* CoSi [F-43m]: rSCAN density of states within about 0.2 eV of the Fermi level 0.469 states/eV per atom, mean Fermi velocity 6.150 10⁵ m/s
* PdPtGeSi [Pm, monoclinic]: PET-OMat-S (machine-learned potential) bulk modulus 140 GPa
* AlCu [P-6m2, hexagonal], +2% [1-100] uniaxial strain: PBE computed band gap 0.00 eV [measured: unstrained AlCu (C2/m): band gap = 0 eV (metallic, no gap)]
* Ti<sub>3</sub>PtSi<sub>4</sub> [Pm, monoclinic], -3% [001] uniaxial strain: PBEsol volume 14.4 Å³ per atom
* Ga<sub>3</sub>Al<sub>2</sub>P<sub>3</sub>As<sub>2</sub> [R3m, rhombohedral]: LDA formation energy -0.43 eV per atom
* Au3Pd2Cu2Al2 [P3m1]: EAM (force field) elastic constant C11 143.7 GPa, elastic constant C12 99.91 GPa, elastic constant C13 76.16 GPa, elastic constant C33 175.6 GPa, elastic constant C44 -4.70 GPa
* HfTa<sub>4</sub>NbC<sub>6</sub> [P3m1, trigonal], +2.4% [11-20] uniaxial strain: r2SCAN density of states within about 0.4 eV of the Fermi level 0.290 states/eV per atom
* PdNi<sub>3</sub>Ge<sub>2</sub>Si<sub>2</sub> [Pm, monoclinic], biaxially strained by +1% in the (001) plane: MACE-MPA-0 (machine-learned potential) volume 13.6 Å³ per atom
* In2S3 [R-3m], +2% uniaxial strain along [1-100]: LDA energy relative to the unstrained cell 2.636 meV/atom, uniaxial stress, positive in tension 1.970 GPa
* MnFePt<sub>3</sub>Ni<sub>3</sub> [P-4m2, tetragonal]: SevenNet-l3i5 (machine-learned potential) volume 12.7 Å³ per atom
* Ga<sub>2</sub>In<sub>2</sub>AsSb<sub>3</sub> [Pm, monoclinic], biaxially strained by -2% in the (100) plane: r2SCAN longest distance from In to its first shell of neighbours 2.815 Å, strain normal to the (100) plane 1.072 %
* TaPbPCl, sheet: BLYP density of states within about 0.2 eV of the Fermi level 0.326 states/eV per atom
* monoclinic InAlGa2N3P [Pm, monoclinic], biaxially strained by -2% in the (001) plane: PBE energy relative to the unstrained cell 9.544 meV/atom, mean in-plane stress, positive in tension -5.297 GPa
* Sn<sub>2</sub>Ge<sub>3</sub> [R-3m, rhombohedral], biaxially strained by +1.6% in the (0001) plane: PBE lattice constant a 4.403 Å, lattice constant c 52.73 Å, density 5.124 g/cm³, mean distance to the nearest neighbour 2.617 Å, shortest distance from Sn to its first shell of neighbours 2.691 Å, longest distance from Sn to its first shell of neighbours 2.883 Å
* Li<sub>2</sub>TaNbO<sub>6</sub> [P4/m, tetragonal]: PBE (remark: without LO-TO splitting) highest zone-center phonon frequency 857 cm⁻¹
* KInTe<sub>2</sub> [I4/mcm, tetragonal], biaxially strained by +4.5% in the (110) plane: PBE volume 38.7 Å³ per atom [measured: unstrained KInTe2 (I4/mcm): volume = 33.53 Å³/atom (diffraction)]
* Au<sub>4</sub>Cu [R-3m, rhombohedral]: EAM (force field) volume 16.1 Å³ per atom
* B<sub>2</sub>SbN [P-4m2, tetragonal]: PBEsol volume 11.8 Å³ per atom
* Pb2SeTe [P2/m], P2/m order: r2SCAN formation energy -0.58 eV per atom
* CuSnO<sub>2</sub> [P4mm, tetragonal]: PBE+D3(BJ) lattice constant a 3.830 Å, density 5.718 g/cm³, mean distance to the nearest neighbour 2.025 Å, shortest distance from O to its first shell of neighbours 1.947 Å, longest distance from O to its first shell of neighbours 1.947 Å
* InGaN2 [P3m1]: GW (G0W0 from PBE) computed smallest direct gap 0.548 eV [measured: In0.5Ga0.5N (alloy, wurtzite, P63mc): band gap = 1.75 eV (film, 295 K, optical absorption)]
* WC-type HfS [P-6m2]: r2SCAN lowest optical phonon at the zone centre (negative if imaginary) 301.6 cm⁻¹
* PbSi2C3 [P63mc], -1.5% biaxial strain in the (11-20) plane: PBEsol lattice constant a 3.245 Å, lattice constant c 16.13 Å, density 6.685 g/cm³, mean distance to the nearest neighbour 1.908 Å, shortest distance from Si to its first shell of neighbours 1.821 Å, longest distance from Si to its first shell of neighbours 1.980 Å
* MgScSe<sub>2</sub>I [I-4m2, tetragonal], at p = 3 GPa: PET-OMAD-S+D3(BJ) (machine-learned potential) volume 26.1 Å³ per atom